Simulation summary

As measured, BaCuSF (P4/nmm) has a = 4.123, c = 9.033 Å. When BaCuSF [P4/nmm] is calculated with r²SCAN, the a is 4.108 Å and the c-axis length is 9.106 Å.

Experiment gives Ta2Al (P42/mnm) a = 9.828, c = 5.232 Å (Nb2Al type). When sigma-phase Ta2Al is calculated with r²SCAN+rVV10, the a is 9.880 Å and the c-axis length is 5.176 Å.

As measured, TlS (I4/mcm) has a = 7.79, c = 6.79 Å (powder X-ray diffraction at room temperature). When tetragonal TlS [I4/mcm] is calculated with vdW-DF-cx, the a is 7.700 Å and the c-axis length is 6.847 Å.

Experimentally, HgIn2S4 (Fd-3m) has a = 10.812 Å (spinel). We ran GGA-PBE on spinel HgIn2S4 and found that its a is 11.050 Å.

Experiment gives MgTe2O5 (Pbcn) a = 7.239, b = 10.658, c = 5.988 Å (295 K, diffraction, on the paper's own axes). We ran HSE on MgTe2O5 [Pbcn] and found that its a is 7.309 Å, its cell length b is 10.734 Å and its c-axis length is 5.970 Å.

Experimentally, Na2SiO3 (Cmc21) has a = 10.43, b = 6.02, c = 4.81 Å (diffraction, on the paper's own axes). When Na2SiO3 [Cmc21] is calculated with r²SCANh, the a is 10.492 Å, the cell length b is 6.051 Å and the c-axis length is 4.782 Å.

Experimentally, TiCoSn (F-43m) has a = 5.997 Å (diffraction). We ran BLYP on half-Heusler TiCoSn and found that its a is 6.034 Å.

Experiment gives Sr2YbNbO6 (P21/c) a = 5.79, b = 5.817 Å (295 K, neutron powder diffraction, on the paper's own axes). We ran r²SCAN+D4 on double perovskite Sr2YbNbO6 and found that its a is 5.776 Å, its cell length b is 5.822 Å, its c-axis length is 9.992 Å and its ∠(a, c) is 125.10 deg.